* Ni6SnGeSi (space group P-6, hexagonal), keeping the Pt6SnGeSi lattice: GGA-PBE average nearest-neighbor distance 2.466 Å, mean first-shell distance at the Ni site 2.809 Å
* ScFe3Mn3Sn6 (space group P6mm, hexagonal), biaxially strained by +1.5% in the (0001) plane: SevenNet-0 (machine-learned potential) cell volume per atom 18 Å³/atom
* HfGe2SiO8 (space group Cmm2): GGA-PBE (remark: doubtful: it includes the strain energy of another functional's geometry) formation energy per atom -2.2 eV/atom
* HfMoN2 (space group P-6m2, hexagonal), biaxially strained by -2% in the (0001) plane: GGA-PBE cell volume per atom 11 Å³/atom
* RbAlO2 (space group Fd-3m): r²SCAN cell volume per atom 16 Å³/atom [observed: volume 15.47 Å³/atom (diffraction)]
* ilmenite-type MnGeO3 (space group R-3), -3.6% uniaxial strain along [0001]: LDA largest on-site spin moment 4.329 μB [observed: unstrained MnGeO3 (R-3): ordered moment 4.6 μB (for Mn, 4.2 K, time-of-flight neutron powder diffraction)]
* AlSb: PET-OMat-S+D3(BJ) (machine-learned potential) B0 54 GPa [observed: bulk modulus 58.2 GPa]
* IrRhAl2 (space group P4/mmm), +1% biaxial strain in the (001) plane: GGA-PBEsol cell volume per atom 13 Å³/atom
* SbInSe2Te (space group R3m, rhombohedral): PBE0 (remark: doubtful: the step to a band edge, which was taken from another method's bands, may not hold here) calculated bandgap 0.8 eV
* WSeTe, sheet, +2% biaxial strain in its plane: Stillinger-Weber (force field) E_strain 10.24 meV/atom, mean in-plane stress (σxx + σyy)/2 (negative in compression) 2.337 N/m
* wurtzite AlAs, +1.5% strain applied along the [1-100] axis: LDA a-axis lattice constant 4.022 Å, c lattice constant 6.531 Å, density 3.737 g/cc, average nearest-neighbor distance 2.446 Å, smallest first-neighbour distance of aluminum 2.446 Å, maximum distance from Al to its first-shell neighbors 2.456 Å [observed: unstrained AlAs (zincblende, F-43m): density 3.76 g/cm³ (calculated from lattice parameter)]
* SnTi2MoS8 (space group P3m1, trigonal): PBE+D3(BJ) density of states within about 0.4 eV of the Fermi energy 0.270 states/eV per atom
* Na2SrV4O12 (space group P4/nbm, tetragonal), +3% strain applied along the [110] axis: MACE-MPA-0 (machine-learned potential) cell volume per atom 16 Å³/atom [observed: unstrained Na2SrV4O12 (P4/nbm): volume 14.77 Å³/atom (diffraction)]
* AlPO4 (space group I-4, tetragonal), -2.25% (001) biaxial strain, out-of-plane dimension fixed: optB88-vdW (remark: doubtful) hole effective mass mh* harmonically averaged over directions 6.617 m0
* Ga2PAs (space group P3m1): r²SCAN isotropic shear modulus μ (Hill approximation) 52.62 GPa, E_VRH 129.4 GPa, elastic stiffness c11 158.7 GPa, elastic stiffness c12 45.42 GPa, elastic stiffness c13 35.16 GPa
* ordered W0.75Mo0.25S2 (space group P-6m2, hexagonal), at 3 gigapascals: GFN1-xTB (tight binding) hole effective mass mh* harmonically averaged over directions 0.600 m0